Task: estimate the HSE06 result for the rubidium iron molybdenum oxide RbFeMo<sub>2</sub>O<sub>8</sub> (P-3m1).
Answer: maximum local magnetic moment 4.09 μB and J<sub>s</sub> 0.00 T
Experiment gives RbFeMo2O8 (P-3) an ordered moment of 3.9 μB (for Fe, 2 K, neutron diffraction).

Q: What does r2SCAN give for the neptunium fluoride NpF<sub>3</sub> (P6<sub>3</sub>/mmc)?
A: The maximum local magnetic moment is 3.50 μB, the J<sub>s</sub> is 0.87 T and the energy gain of the FM state over the most stable alternative spin configuration is 1 meV per magnetic atom.

Q: What does r2SCAN+U give for H1 Mn2 O4 (P2<sub>1</sub>)?
A: The maximum local magnetic moment is 3.22 μB, the J<sub>s</sub> is 1.33 T, the abs((N_↑ − N_↓)/(N_↑ + N_↓)) at E<sub>F</sub> is 100 % and the energy gain of the FM state over the most stable alternative spin configuration is 46.6 meV per magnetic atom.

Task: estimate the r2SCAN+U+rVV10 result for the manganese niobium iodide MnNbI<sub>4</sub> (P-3m1).
Answer: maximum local magnetic moment 4.60 μB, J<sub>s</sub> 0.00 T and energy gain of the FM state over the most stable alternative spin configuration -70 meV per magnetic atom

Task: estimate the r2SCAN result for Mn2Fe2GeN5 (C2).
Answer: maximum local magnetic moment 3.23 μB, J<sub>s</sub> 0.00 T and abs((N_↑ − N_↓)/(N_↑ + N_↓)) at E<sub>F</sub> 0.0 %

Q: What does r2SCAN+U give for the potassium palladium chromium fluoride KPdCrF<sub>6</sub> (R3)?
A: The maximum local magnetic moment is 2.47 μB, the J<sub>s</sub> is 0.43 T and the energy gain of the FM state over the most stable alternative spin configuration is 17 meV per magnetic atom.

Task: estimate the PBE result for VBO3 (C2/c).
Answer: maximum local magnetic moment 1.45 μB, J<sub>s</sub> 0.00 T and energy gain of the FM state over the most stable alternative spin configuration -17 meV per magnetic atom
Experimentally, VBO3 (R-3c) has a saturation moment per atom of 0.362 μB (single crystal, static magnetisation).

Task: estimate the r2SCAN+rVV10 result for ZrTeI (F-43m).
Answer: maximum local magnetic moment 0.31 μB, J<sub>s</sub> 0.00 T and energy gain of the FM state over the most stable alternative spin configuration -7 meV per magnetic atom

Q: What does r2SCANh give for VO<sub>2</sub>(M1)?
A: The maximum local magnetic moment is 0.76 μB, the J<sub>s</sub> is 0.00 T and the energy gain of the FM state over the most stable alternative spin configuration is -2 meV per magnetic atom.

Task: estimate the r2SCAN result for the yttrium rhodium silicide Y<sub>4</sub>RhSi<sub>3</sub> (C2/m).
Answer: maximum local magnetic moment 0.19 μB, J<sub>s</sub> 0.05 T, abs((N_↑ − N_↓)/(N_↑ + N_↓)) at E<sub>F</sub> 22 % and energy gain of the FM state over the most stable alternative spin configuration 7 meV per magnetic atom

Task: estimate the r2SCAN+U result for the magnesium manganese aluminum oxide MgMnAl<sub>2</sub>O<sub>6</sub> (R3).
Answer: maximum local magnetic moment 2.60 μB and energy gain of the FM state over the most stable alternative spin configuration 3 meV per magnetic atom

Task: estimate the r2SCAN+rVV10 result for the thallium copper manganese telluride TlCuMnTe<sub>2</sub> (I-4m2).
Answer: maximum local magnetic moment 4.11 μB, J<sub>s</sub> 0.00 T and energy gain of the FM state over the most stable alternative spin configuration -145 meV per magnetic atom

Task: estimate the r2SCAN+U result for TiF2 (Amm2).
Answer: maximum local magnetic moment 1.45 μB, J<sub>s</sub> 0.00 T and energy gain of the FM state over the most stable alternative spin configuration -50 meV per magnetic atom

Task: estimate the r2SCAN result for the potassium copper titanium selenide KCuTi<sub>2</sub>Se<sub>4</sub> (R-3m).
Answer: maximum local magnetic moment 0.84 μB, J<sub>s</sub> 0.00 T, abs((N_↑ − N_↓)/(N_↑ + N_↓)) at E<sub>F</sub> 0.0 % and energy gain of the FM state over the most stable alternative spin configuration 0.0 meV per magnetic atom

Q: What does r2SCAN+U give for the zinc vanadium oxide Zn<sub>2</sub>VO<sub>4</sub> (Imma)?
A: The maximum local magnetic moment is 0.80 μB, the J<sub>s</sub> is 0.00 T and the energy gain of the FM state over the most stable alternative spin configuration is -7 meV per magnetic atom.

Q: What does PBE+U give for CuCrO(PO4) (C2/c)?
A: The maximum local magnetic moment is 2.45 μB, the J<sub>s</sub> is 0.27 T and the energy gain of the FM state over the most stable alternative spin configuration is 3 meV per magnetic atom.